V3Mn3Sn2 (Amm2), +1.6% biaxial strain in the (001) plane; GGA-PBEsol; average volume per atom: 14.4 Å³ per atom
monoclinic ZrTiNb4N6 (C2); GGA-PBEsol; average volume per atom: 10.5 Å³ per atom
trigonal Te (P3_221); GGA-PBE; G_H: 15.55 GPa; polycrystalline Young's modulus (Hill): 37.01 GPa; C11: 28.19 GPa; C12: 5.31 GPa; C13: 19.12 GPa [experiment: shear modulus 16 GPa (trigonal), Young's modulus 41 GPa, C11 32.57 GPa (single crystal), C12 9 GPa (single crystal, 293 K, ultrasonic), C13 25 GPa (trigonal, single crystal)]
rhombohedral Ti4CN3 (R-3m), under biaxial strain of -1.5% in the (0001) plane; GGA-PBE; a-axis lattice constant: 2.972 Å; lattice parameter c: 29.87 Å; mass per unit volume: 5.352 g/cm3; avg. NN distance r_NN: 2.112 Å; smallest first-neighbour distance of nitrogen: 2.108 Å; largest N–ligand distance in the first coordination shell: 2.144 Å
hexagonal CoSc2SnO6 (P-6m2); rigid-ion Morse (force field) (remark: without LO-TO splitting); ω_max(Γ): 748 cm⁻¹
cubic Au3In (Pm-3m); r2SCAN meta-GGA; average volume per atom: 18.4 Å³ per atom [experiment: Au3In (Pmmn): volume 17.98 Å³/atom (diffraction)]
hexagonal LaAgLi (P-6m2); PET-OMat-S (machine-learned potential); enthalpy of formation: -0.15 eV/atom
monoclinic GaAsP2Se6 (P2_1); GGA-PBEsol; a-axis lattice constant: 6.597 Å; b-axis lattice constant: 7.424 Å; lattice parameter c: 9.696 Å; mass per unit volume: 4.760 g/cm3; avg. NN distance r_NN: 2.296 Å; β (conventional cell): 91.59 degrees